VCo3 (P63/mmc), biaxially strained by -2% in the (10-10) plane by MEAM (force field) → V/N 11.0 Å3/atom; vs measured: unstrained VCo3 (P6/mmm): volume = 11.21 Å³/atom (diffraction)
TaPtCoZn (F-43m) by rMS-RPBEl (remark: not the ground state) → V/N 14.4 Å3/atom
ordered HfV3Si0.5Ge1.5 (C2) by OFR2 → V/N 14.9 Å3/atom
C6H4ClNO (P21), biaxially strained by -1% in the (100) plane by r²SCAN+D3(BJ) → V/N 11.4 Å3/atom
MoAu (Pm-3m) by r2SCAN → V/N 16.6 Å3/atom
Ni2AuTe6 (P-31m) by PBEsol → V/N 23.2 Å3/atom
COS (R3m), biaxially strained by +2% in the (10-10) plane by rev-vdW-DF2 → V/N 21.7 Å3/atom
1T-TiTe2 (P-3m1), -2% biaxial strain in the (11-20) plane by rVV10 → V/N 27.3 Å3/atom; vs measured: unstrained TiTe2 (P-3m1): volume = 26.76 Å³/atom (diffraction)
CeCu2Si2 (I4/mmm) by HSE06 → V/N 16.1 Å3/atom; vs measured: volume = 16.59 Å³/atom (198 K, diffraction)
ordered Ba0.5Ca0.5Al2Se2Te2 (C222) by SCAN → V/N 30.8 Å3/atom
Mo2WPt6Cu3 (Cmmm) by r2SCAN → V/N 14.3 Å3/atom
TiVO4 (I-4m2) by MS0 → V/N 11.2 Å3/atom
NbGe7C8 (P3m1) by PBEsol → V/N 12.2 Å3/atom
Ta6MoW4Cu (Imm2) by PBEsol → V/N 16.3 Å3/atom
Fe2Ni9As (P4/mmm), 5 GPa by PBEsol → V/N 10.5 Å3/atom
ZnTl3AsSe4 (P1) by PBEsol → V/N 28.1 Å3/atom
ordered ZnAlSi0.5Ge0.5O4F (C2) by PBEsol → V/N 10.2 Å3/atom
V5C4N (R-3m) by r2SCAN → V/N 8.8 Å3/atom
LuBiAl2O6 (P4/mmm) by SevenNet-l3i5 (machine-learned potential) → V/N 10.4 Å3/atom
chalcopyrite CuAlSe2, +0.5% [001] uniaxial strain by r2SCAN → V/N 21.6 Å3/atom; vs measured: unstrained CuAlSe2 (I-42d): volume = 21.54 Å³/atom (diffraction)
Ac2SiI2 (P-3m1), -2% biaxial strain in the (0001) plane by rev-vdW-DF2 → V/N 39.8 Å3/atom
NbAs2 (C2/m), biaxially strained by -1.2% in the (001) plane by PET-OMat-S (machine-learned potential) → V/N 18.3 Å3/atom; vs measured: unstrained NbAs2 (C2/m): volume = 18.01 Å³/atom (295 K, diffraction)
WV2S4Se2 (P-6m2) by rev-vdW-DF2 → V/N 18.6 Å3/atom
Sn3Ge3Se5Te (P4mm), biaxially strained by -0.8% in the (001) plane by PBEsol → V/N 24.5 Å3/atom